Simulation summary

With SevenNet-l3i5+D3(BJ) (machine-learned potential), we obtain for rock-salt SrO (Fm-3m) a cell volume per atom of 17.2 Å3/atom. Experiment gives it a volume of 17.19 Å³/atom (298 K, diffraction).
With PET-OMAD-S (machine-learned potential), we obtain for Ru<sub>2</sub>YSi<sub>2</sub> (I4/mmm) a bulk modulus of 148 GPa.